DFT results

compound	space group	case	experimental value	theory	theoretical band gap [eV]
(11-20) wurtzite gallium antimonide surface	P63mc	slab thickness = 12.9 Å	GaSb (P63mc): band gap 0.84 eV (nanostructure, monochromated valence EELS onset)	HSE06@PBE	1.1